We ran PET-MAD-S 1.6 (machine-learned potential) on MgCdPb2O6 (space group R3) and found that its polycrystalline shear modulus in the Voigt-Reuss-Hill approximation is 53.70 GPa, its polycrystalline Young's modulus (Hill) is 141.8 GPa, its elastic stiffness constant C11 is 239.9 GPa, its elastic stiffness constant C12 is 126.2 GPa, its elastic stiffness constant C13 is 80.14 GPa and its elastic stiffness constant C33 is 166.9 GPa.
In the lab, Si (Fd-3m) shows a Poisson's ratio of 0.23 (polycrystal), a microindentation hardness of 1150 kgf/mm², a longitudinal speed of sound of 9 km/s (293 K) and a Debye temperature of 645 K (compiled low-temperature limit). In the lab, Si (cubic, Fd-3m) shows a transverse speed of sound of 5.3 km/s. When lonsdaleite Si is calculated with MACE-MPA-0 (machine-learned potential), the elastic stiffness constant C44 is 43.51 GPa, the Poisson's ratio (Hill) is 0.245, the Vickers hardness predicted by an empirical model is 8.019 GPa, the polycrystalline longitudinal sound velocity is 8.327 km/s, the isotropic aggregate VS is 4.839 km/s and the ΘD (elastic) is 583.5 K.
We ran DFT (PBE) on trigonal BaCaRe2H18 (space group #164) and found that its cell parameter a is 5.046 angstrom, its c lattice constant is 9.273 angstrom, its theoretical density is 4.613 g/cm³, its average nearest-neighbour interatomic distance is 1.780 angstrom, its minimum first-shell distance around H is 1.674 angstrom and its distance from hydrogen to the furthest atom in its first coordination sphere is 2.063 angstrom.
As measured, LaS (Fm-3m) has a volume of 25.08 Å³/atom (diffraction). We ran DFT (PBE) on NaCl-type LaS and found that its average volume per atom is 25.6 Å³ per atom.
We ran DFT (PBE) on a sheet of Sb4S3Te3 (+1% biaxial strain in its plane) (remark: doubtful) and found that its ionisation energy is 5.98 eV.
We ran r2SCAN+rVV10 on tetragonal Ca2SnGeF8 (space group #99) (remark: doubtful) and found that its direction-averaged hole mass mh (harmonic mean) is 2.540 m_0.
When orthorhombic BC2N (space group #25) is calculated with revPBE, the calculated lowest direct bandgap is 1.953 eV.
When monoclinic Y2ZrO5 (space group #15) is calculated with WC (remark: doubtful), the direction-averaged hole mass mh (harmonic mean) is 1.267 m_0.
When a sheet of WAsBr (+1% biaxial strain in its plane) is calculated with r2SCAN meta-GGA, the calculated band gap Eg is 0.93 eV.
We ran r2SCAN meta-GGA on orthorhombic HfPtSi2 (space group #26) (-3.6% biaxial strain in the (010) plane, other dimensions held) and found that its density of electronic states g(E) within roughly 0.2 eV on either side of the Fermi level is 0.437 states/eV per atom and its mean in-plane normal stress in the tension-positive convention is -12.66 GPa.
We ran DFT (PBEsol) on rhombohedral SnTiC2 (space group #166) and found that its average volume per atom is 11.6 Å³ per atom.
When orthorhombic ZrGeO4 (space group #47) is calculated with DFT (PBE), the lowest zone-center optical phonon frequency (negative if imaginary) is 39.09 cm⁻¹.